formula & symmetry & system & method & result & experiment \\
\hline
InB2P3 & P3m1 & - & r2SCAN+D3(BJ) & density of states within about 0.2 eV of the Fermi energy 0.197 states/eV per atom & - \\
In4AlAs3Sb2 & R3m & - & PBEsol & lowest zone-center optical phonon frequency (negative if imaginary) 26.70 cm-1 & - \\
ordered Hf$_{0.5}$Zr$_{0.5}$S$_{2}$ & C2/c, monoclinic & - & rVV10 & lowest zone-center optical phonon frequency (negative if imaginary) 53.24 cm-1 & - \\
KSnBr$_{3}$ (potassium tin tribromide) & R3c, rhombohedral & - & r2SCAN0 & volume 39.4 Å³/atom & - \\
rhombohedral Ca2AuN & R3m, No. 160 & using the Sr2AuN cell parameters & evGW0@r2SCAN & calculated E$_{gap}$ 0.81 eV & - \\
HfS (hafnium monosulfide) & P6$_{3}$mc, hexagonal & - & r2SCAN+rVV10 & formation enthalpy -1.22 eV per atom & - \\
ordered Rb$_{0.5}$K$_{1.5}$Se & P$\bar{4}$m2, tetragonal & - & r2SCAN & calculated E$_{gap}$ 2.36 eV & - \\
Al1 Ga3 N1 P2 Sb1 & Pmm2, orthorhombic & - & PBEsol & bulk modulus B 83 GPa & - \\
Al2 As4 Ba2 Sr1 & C2/m, monoclinic & - & PET-OMAD-S (machine-learned potential) & bulk modulus B 39 GPa & - \\
Lu$_{2}$S$_{3}$ (lutetium(III) sulfide) & C2/c, monoclinic & - & HISS+SOC & calculated min. direct gap 3.130 eV & - \\
Na1 S2 Sc1 & P$\bar{3}$m1, trigonal & - & PBEsol & volume 19.9 Å³/atom & - \\
Cu2HgSnTe4 & I-42m & - & r2SCAN & lowest zone-center optical phonon frequency (negative if imaginary) 36.23 cm-1 & - \\
FeN$_{2}$ (iron dinitride) & Pnnm, orthorhombic & - & SevenNet-l3i5 (machine-learned potential) & lowest zone-center optical phonon frequency (negative if imaginary) 161.3 cm-1 & - \\
M'-gadolinium tantalate & - & - & PBEsol & net spin moment 1.17 μB/atom & GdTaO4 (C2/c): saturation moment per atom 1.147 μB (powder, saturating magnetisation at 2 K and 9 T) \\
Cd2 Ge1 P4 Sn1 & I$\bar{4}$, tetragonal & - & OFR2 & volume 23.7 Å³/atom & - \\
ordered Al$_{1.5}$In$_{0.5}$S$_{3}$ & Cm, monoclinic & +1% equibiaxial strain in (001) & HSE06 & calculated E$_{gap}$ 3.53 eV & - \\